DFT results

SiSn (space group Fm-3m, No. 225) by PBE => atomic volume 22.6 A^3/atom
GeZrO4 (space group P-4m2, No. 115) by PBEsol => atomic volume 10.6 A^3/atom; vs experiment: GeZrO4 (I41/a): volume = 10.41 Å³/atom (diffraction)
PtSe (space group P42/mmc, No. 131) by PET-OMat-S (machine-learned potential) => atomic volume 22.2 A^3/atom
SnGeS2 (space group R-3m, No. 166) by LDA => atomic volume 21.1 A^3/atom
rock-salt vanadium(II) oxide (space group Fm-3m, No. 225) by PET-MAD-S 1.6 (machine-learned potential) (remark: not the ground state) => atomic volume 9.0 A^3/atom; vs experiment: volume = 8.57 Å³/atom (diffraction)
ScGeSbTe4 (space group Cccm, No. 66) by revPBE => atomic volume 32.3 A^3/atom
Sn2Pd3Co3 (space group R3m, No. 160) by MACE-MPA-0 (machine-learned potential) => atomic volume 15.0 A^3/atom
GaInPSb (space group Pmm2, No. 25) by PBEsol => atomic volume 26.8 A^3/atom
Bi2SrO6 (space group P-31m, No. 162) by MACE-MPA-0 (machine-learned potential) => atomic volume 16.8 A^3/atom; vs experiment: volume = 15.77 Å³/atom (diffraction)
Sn2HfTiO6 (space group Amm2), +1.2% uniaxial strain along [001] by PBEsol => atomic volume 13.4 A^3/atom
SiNbAlC (space group P-3m1, No. 164) by LDA => atomic volume 13.3 A^3/atom
MgSnGe2N4 (space group Cm, No. 8) by PBEsol => atomic volume 13.3 A^3/atom
AgLa3SiS7 (space group P63, No. 173) by r2SCAN => atomic volume 23.1 A^3/atom; vs experiment: volume = 22.67 Å³/atom (293 K, diffraction)
MnCdSSe (space group Cm, No. 8), (001) plane strained biaxially by -1% by optB88-vdW => atomic volume 25.5 A^3/atom
C54 titanium disilicide (space group Fddd, No. 70) by SevenNet-l3i5 (machine-learned potential) => atomic volume 14.2 A^3/atom; vs experiment: volume = 14.14 Å³/atom (diffraction)
AgCrS2 (space group P-3m1) by CHGNet 0.3.0 (machine-learned potential) => atomic volume 17.5 A^3/atom; vs experiment: AgCrS2 (R3m): volume = 18.11 Å³/atom (diffraction)
γ′-Fe4C (space group Pm-3m, No. 221), nonmagnetic calculation by PBE => atomic volume 10.1 A^3/atom
double perovskite barium yttrium tantalate (space group Fm-3m, No. 225) by PBEsol => atomic volume 15.0 A^3/atom
GaTi2P3 (space group P-6m2, No. 187) by PET-OMat-S (machine-learned potential) => atomic volume 16.4 A^3/atom
TiHfSi4 (space group Amm2, No. 38), -1% [100] uniaxial strain by MACE-MPA-0 (machine-learned potential) => atomic volume 15.2 A^3/atom
Pb2GeSn (space group P3m1), at 4 GPa by PET-MAD-S 1.6 (machine-learned potential) => atomic volume 32.4 A^3/atom
Pt (space group Fm-3m) by AM05 => atomic volume 15.0 A^3/atom; vs experiment: volume = 15.09 Å³/atom (diffraction)
Zn7MgO8 (space group C2/m, No. 12), (001) plane strained biaxially by -1% by rigid-ion Morse (force field) => atomic volume 9.0 A^3/atom
Sr3HfTiO7 (space group I4mm), -2% biaxial strain in the (110) plane by PET-OMAD-S (machine-learned potential) => atomic volume 13.3 A^3/atom